With DFT-r2SCAN, we obtain for trigonal Ga$_{3}$InN$_{3}$Sb (No. 156) (remark: without LO-TO splitting) a highest phonon wavenumber at q = 0 (without LO–TO splitting) of 694 cm⁻¹.
Calculations on triclinic Au$_{4}$SSe$_{3}$Sn$_{2}$Te$_{2}$ (No. 1) with DFT-r2SCAN yield a volume per atom of 29.1 Å³/atom.
Calculations on SrScPt2Ga4 (Amm2) with PET-OMat-S (machine-learned potential) yield a volume per atom of 19.1 Å³/atom.
In the lab, unstrained Si2Y (P6/mmm) shows a volume of 17.53 Å³/atom (diffraction). Calculations on ThSi2-type Si$_{2}$Y (biaxially strained by +1.5% in the (001) plane) with DFT-HSE06 yield a volume per atom of 19.2 Å³/atom.
Calculations on rhombohedral BaZn (No. 166) with MACE-MPA-0 (machine-learned potential) yield an E$_{f}$ of -0.18 eV/atom.
With DFT-HSE06, we obtain for rhombohedral BaRh$_{2}$Sn (No. 166) (remark: without LO-TO splitting) a highest phonon wavenumber at q = 0 (without LO–TO splitting) of 206 cm⁻¹.
Calculations on tetragonal MgMoPd$_{6}$ (No. 123) with LAK yield an E$_{f}$ of -0.20 eV/atom.
Calculations on monoclinic BrI$_{3}$Sn (No. 4) (at 2 GPa) with rVV10 yield a longest Br–X distance (X = first-shell neighbor) of 2.518 Å and a volumetric strain of -12.72 %.